Calculated properties

[r2SCAN, of the electrons alone, at long wavelengths] stibioclaudetite (SbAsO₃): Δn = 0.137, refractive index (RI) = 2.074
[HSE06, on the structure from r2SCAN, of the electrons alone, at long wavelengths] tetragonal CaFeO₂ in P4̄2₁m, no. 113: Δn = 0.166, refractive index (RI) = 2.172
[HSE06, on the structure from r2SCAN, of the electrons alone, at long wavelengths] perovskite CaCrO₃: Δn = 0.140, refractive index (RI) = 2.542
[HSE06, of the electrons alone, at long wavelengths] rhombohedral Ba₃La₄O₉ in R3, no. 146: Δn = 0.011, refractive index (RI) = 1.930
[r2SCAN, of the electrons alone, at long wavelengths] triclinic Zr₃SnO₈ in P1, no. 1: Δn = 0.096, refractive index (RI) = 2.167
[r2SCAN, of the electrons alone, at long wavelengths] orthorhombic BiAuO₂ in Cmcm, no. 63: Δn = 0.607, refractive index (RI) = 2.593
[HSE06, on the structure from r2SCAN, of the electrons alone, at long wavelengths] orthorhombic gadolinium scandium oxide in Pnma, no. 62: Δn = 0.049, refractive index (RI) = 2.051; vs measured: GdScO3 (Pnma): refractive index 2.17 (film, ellipsometry at 400 nm)
[r2SCAN, of the electrons alone, at long wavelengths] monoclinic ZrSnO₄ in P2/c, no. 13: Δn = 0.070, refractive index (RI) = 2.094